| Formula | Symmetry | Functional | Shear modulus [GPa] | Young's modulus [GPa] | lab value |
|---|---|---|---|---|---|
| ordered Na₀.₅Li₀.₅C₆ | P6/mmm, No. 191 | r²SCAN | 111 | 267 | - |
| Al3 N5 Zn1 Zr1 | P6₃mc, No. 186 | r²SCAN | 122 | 305 | - |
| PtAl4 | Cmmm | r²SCAN | 34 | 94 | - |
| La1 Mo1 O4 | C2/c, No. 15 | r2SCAN+U | 55 | 144 | - |
| Fe6 Hf1 Sb5 Ta4 | I4̄, No. 82 | r²SCAN | 94 | 240 | - |
| Tc8BC | P-6m2 | GGA-PBEsol | 173 | 443 | - |
| As1 Cd2 Ga1 S2 | Pmn2₁, No. 31 | r2SCAN+rVV10 | 23 | 63 | - |
| B2 Lu1 O6 V1 | R3̄, No. 148 | r²SCAN | 77 | 203 | - |
| Li2V2SeS3 | Pmc21 | r2SCAN+rVV10 | 54 | 127 | - |
| TiRuIr6 | Fm-3m | r²SCAN | 227 | 558 | - |
| Bi2 Pb3 Te6 | P3₁12, No. 151 | r2SCAN+rVV10 | 22 | 53 | - |
| Sc2InGe2 | P4/mbm | r²SCAN | 26 | 71 | - |
| La2 O1 Sn1 | P4/nmm, No. 129 | r²SCAN | 31 | 81 | - |
| Be2TeSe | I-42d | r2SCAN+rVV10 | 49 | 120 | - |
| Sc3GaO | Pm-3m | r²SCAN | 74 | 182 | - |
| Ga1 N1 | R3m, No. 160 | r²SCAN | 114 | 286 | Ga1 N1 (P63mc): shear modulus = 123 GPa (isotropic average of measured elastic constants), Young's modulus = 294 GPa |
| Ba1 Fe2 Nb2 O12 Pb3 | P4₂nm, No. 102 | r²SCAN | 44 | 114 | - |
| Mg2GeS4 | Fd-3m | r2SCAN+rVV10 | 42 | 107 | - |
| Fe2 O3 Zn1 | F222, No. 22 | r2SCAN+U | 22 | 62 | - |
| Sc4Ti2C5 | C2/m | r²SCAN | 104 | 253 | - |
| Ge2Si5As | P-3m1 | r2SCAN+D4 | 44 | 105 | - |
| Bi1 Sc7 Se12 | C2/m, No. 12 | r²SCAN | 34 | 82 | - |
| Y3CO | C2/m | r²SCAN | 61 | 151 | - |
| Ba2 Cu1 Ni2 | Cm, No. 8 | r²SCAN | 11 | 28 | - |
| N1 O3 W1 Y1 | P4₁, No. 76 | r²SCAN | 40 | 109 | - |
| Cu1 Se2 Zn1 | P4̄m2, No. 115 | r²SCAN | 19 | 52 | - |
| Ru1 Si1 Tc1 | Pnma, No. 62 | r²SCAN | 107 | 285 | - |
| As2 Cd1 Si1 | P4̄m2, No. 115 | r2SCAN+rVV10 | 30 | 79 | - |
| Ho3AsSeS | Imm2 | r2SCAN+rVV10 | 56 | 141 | - |
| As2 Si1 Zn1 | R3m, No. 160 | r2SCAN+rVV10 | 36 | 92 | - |
| Ruddlesden-Popper Ba₂ZrO₄ | - | r²SCAN | 59 | 152 | - |
| Ni4 O9 Ta2 | P3̄c1, No. 165 | r2SCAN+U | 77 | 204 | - |